Computed values

Q: What does GFN1-xTB (tight binding) give for ordered Sn0.1Si0.4Ge0.5 in I-4?
A: The bulk modulus is 76 GPa.

Task: estimate the DFT-LDA result for zinc-blende ZnS.
Answer: bulk modulus 87 GPa
In experiments on ZnS (F-43m), the bulk modulus is 76.5 GPa (sphalerite).

Task: estimate the MACE-MPA-0+D3(BJ) (machine-learned potential) result for ordered Ba0.5Sr0.5HfO3 in Fm-3m.
Answer: bulk modulus 168 GPa

Q: What does DFT (PBEsol) give for ordered Cs0.5K0.5NbO3 in P4/mmm?
A: The bulk modulus is 185 GPa.

Q: What does PET-OMat-S (machine-learned potential) give for intermetallic IrNiCu in P3m1?
A: The bulk modulus is 212 GPa.

Task: estimate the PET-OMat-S (machine-learned potential) result for potassium mercury tin sulfide (K2Hg3Sn2S8) in C2.
Answer: bulk modulus 14 GPa

Q: What does DFT-LDA give for ε-InSe?
A: The bulk modulus is 29 GPa.
In experiments on InSe (R3m), the bulk modulus is 34.6 GPa (the Reuss average, a lower bound, from the elastic constants).

Q: What does SevenNet-l3i5 (machine-learned potential) give for cadmium zinc sulfide (CdZn2S3) in P3m1?
A: The bulk modulus is 63 GPa.

Task: estimate the PET-OMAD-S (machine-learned potential) result for Pb4C3Ge in Amm2.
Answer: bulk modulus 68 GPa

Task: estimate the DFT (PBE) result for PbSi3C4 in P3m1.
Answer: bulk modulus 168 GPa

Q: What does rSCAN give for zinc-blende CuBr?
A: The bulk modulus is 49 GPa.
In experiments on it, the bulk modulus is 39 GPa (zincblende).

Q: What does SevenNet-0 (machine-learned potential) give for ordered Zn0.5Hg0.5Se0.25Te0.75 in Pm?
A: The bulk modulus is 40 GPa.

Q: What does DFT (PBE) give for ordered AlP0.5As0.5 in R3m?
A: The bulk modulus is 75 GPa.

Q: What does PET-OMat-S (machine-learned potential) give for lanthanum silver cobalt germanide (LaAgCoGe2) in I-4m2?
A: The bulk modulus is 90 GPa.

Task: estimate the DFT (PBE) result for delafossite AgAlO2 in R-3m.
Answer: bulk modulus 154 GPa

Task: estimate the PET-OMat-S (machine-learned potential) result for ordered In0.2Ga0.6Al0.2As in R3m.
Answer: bulk modulus 58 GPa